Simulation summary

HSE06 gives BeTe [Pm3̄n, #223] a calculated Eg of 2.38 eV. When BeTe (F-43m) is measured, the band gap is 2.8 eV (indirect).
r2SCAN+rVV10 gives Sr₂LaInS₄ [P4/mmm, #123] a calculated Eg of 0.00 eV.
HSE06 gives TlLu2AsS2 [P-3m1] a calculated Eg of 1.28 eV.
r2SCAN gives Ba₃MnFe₂O₉ [P3̄m1, #164] a calculated Eg of 0.00 eV.
r2SCAN predicts that CaMgMo2N4 [P-3m1] has a calculated Eg of 0.47 eV.
r2SCAN predicts that HfCo₂PH [Cmcm, #63] has a calculated Eg of 0.00 eV.
DD-r2SCANH with spin-orbit coupling gives YZrO₂N [P6₃cm, #185] a calculated Eg of 3.80 eV.
r2SCAN gives Ra₂ScNbO₆ [R3̄m, #166] a calculated Eg of 3.06 eV.
DD-r2SCANH with spin-orbit coupling predicts that chalcopyrite CuAlSe₂ has a calculated Eg of 2.48 eV. Experiment gives it a band gap of 2.72 eV (298 K, direct).
HSE06 gives CaCdB₂O₅ [P1, #1] a calculated Eg of 4.92 eV.
HSE06 predicts that CaSO4 [P6422] has a calculated Eg of 7.60 eV.
HSE06 predicts that RaSrMo₂O₈ [P3̄m1, #164] has a calculated Eg of 6.11 eV.
PBE predicts that Sr₅H₄Br₆ [C2/m, #12] (nonmagnetic calculation) has a calculated Eg of 3.35 eV.
HSE06 predicts that K₂NaAlH₅ [Pmm2, #25] has a calculated Eg of 0.69 eV.
HSE06 gives Rb2NiBr6 [P21/m] a calculated Eg of 3.24 eV.
r2SCANh gives CuSi₂N₃ [Cmc2₁, #36] a calculated Eg of 3.07 eV.
HSE06 predicts that Cu₃ScS₃ [P3̄1c, #163] has a calculated Eg of 1.95 eV. As measured, Cu3ScS3 (trigonal, P-3) has a band gap of 1.86 eV (thermal gap from conductivity).
r2SCAN gives PtRhO₄ [P2/m, #10] a calculated Eg of 0.00 eV.
HSE06 gives K₂SnSe₃ [P1̄, #2] a calculated Eg of 2.63 eV.
HSEsol gives Rb₂AgP₃S₉ [P1, #1] a calculated Eg of 3.54 eV.
r2SCAN0 gives SiS2 [I4/mcm] a calculated Eg of 5.11 eV.
r2SCANh predicts that Eu₂CoSi₂O₇ [P4̄2₁m, #113] has a calculated Eg of 1.37 eV.
GW (G₀W₀@HSE06) predicts that MgO2 [Pa-3] has a calculated Eg of 8.68 eV. In experiments on MgO2 (Pa-3), the optical gap is 4.41 eV (nanostructure, UV-Vis absorption).
HSE06 predicts that Li₂Pb₂CuB₄O₁₀ [C2/c, #15] has a calculated Eg of 4.20 eV.
HSE06 gives KNH₂ [P2₁/m, #11] a calculated Eg of 3.68 eV.
r2SCAN predicts that K₃ScBi₂ [Ibam, #72] has a calculated Eg of 1.04 eV.
HSE06 predicts that TlRhSnBr6 [C2] has a calculated Eg of 2.08 eV.
HSE06 gives K₂LiLaBi₂ [P4̄m2, #115] a calculated Eg of 1.42 eV.
r2SCAN predicts that CsPbBi [Cmc2₁, #36] has a calculated Eg of 0.47 eV.
PBEsol gives SrRhP [P6₃/mmc, #194] a calculated Eg of 0.00 eV.
PBE predicts that Ni₆BeSi₂ [P6̄2m, #189] has a calculated Eg of 0.00 eV.
HSE06 predicts that Na3InCl6 [P-31c] has a calculated Eg of 5.38 eV.